Calculated properties

Within LAK, a Ga atom occupying a Si lattice site in chalcopyrite MgSiAs2 [No. 122] (1 in 8) is found to have a theoretical largest energy gap near the Fermi level of 1.804 eV and a theoretical energy separation between the highest filled and lowest empty states of 0.000 eV. In experiments on undoped MgSiAs2 (I-42d), the band gap is 1.83 eV.
A Hf atom occupying a Zr lattice site in orthorhombic ZrSe2 [No. 29] (1 in 8) was studied in GFN1-xTB (tight binding), where its theoretical largest energy gap near the Fermi level equals 0.457 eV and its theoretical energy separation between the highest filled and lowest empty states equals 0.457 eV. When undoped ZrSe2 (P-3m1) is measured, the band gap is 1.18 eV.
Within PBEsol, a N atom occupying an O lattice site (site 3 of 5) in monoclinic NbVO5 [No. 9] (3.33% N) is found to have a theoretical largest energy gap near the Fermi level of 1.022 eV and a theoretical energy separation between the highest filled and lowest empty states of 0.766 eV.
A neutral Ga-on-Al antisite (site 1 of 2) in triclinic Ga2AlAs3 [No. 1] (24-atom cell) was studied in PBE0@PBE, where its theoretical largest energy gap near the Fermi level equals 2.133 eV and its theoretical energy separation between the highest filled and lowest empty states equals 2.133 eV.
An As atom occupying a Se lattice site in monoclinic SbSeI [No. 14] (1 in 12) was studied in rev-vdW-DF2, where its theoretical largest energy gap near the Fermi level equals 1.074 eV and its theoretical energy separation between the highest filled and lowest empty states equals 0.000 eV. As measured, undoped SbSeI (Pnma) has an optical gap of 1.63 eV (optical absorption).
A P atom occupying a S lattice site in monoclinic Hg3S2Se [No. 5] (1 in 8) was studied in PBE+D3(BJ), where its theoretical largest energy gap near the Fermi level equals 0.660 eV and its theoretical energy separation between the highest filled and lowest empty states equals 0.000 eV.
willemite-II Si3N4 was studied in HSE06@PBE, where its theoretical largest energy gap near the Fermi level equals 5.555 eV and its theoretical energy separation between the highest filled and lowest empty states equals 5.555 eV. When Si3N4 (amorphous) is measured, the band gap is 5.0 eV (approximate value).
trigonal GaAl2As2P [No. 156] was studied in optB88-vdW, where its theoretical largest energy gap near the Fermi level equals 1.423 eV and its theoretical energy separation between the highest filled and lowest empty states equals 1.423 eV.
Within PBEsol, a neutral In-on-Al antisite (site 1 of 4) in InGaAl4N6 [P3m1] (36-atom cell) (remark: doubtful) is found to have a theoretical largest energy gap near the Fermi level of 1.456 eV.
Within PBE, a neutral N vacancy (site 6 of 16) in Si9Ge3N16 [P1] (28-atom cell) is found to have a theoretical largest energy gap near the Fermi level of 1.179 eV and a theoretical energy separation between the highest filled and lowest empty states of 0.000 eV.
A Se atom occupying an As lattice site (site 2 of 4) in rhombohedral GaAl4PAs4 [No. 160] (1 in 16) was studied in r2SCAN, where its theoretical largest energy gap near the Fermi level equals 1.418 eV and its theoretical energy separation between the highest filled and lowest empty states equals 0.000 eV.
An atomically thin sheet of Bi2S3 was studied in HSE06@PBE, where its theoretical largest energy gap near the Fermi level equals 2.181 eV and its theoretical energy separation between the highest filled and lowest empty states equals 2.181 eV.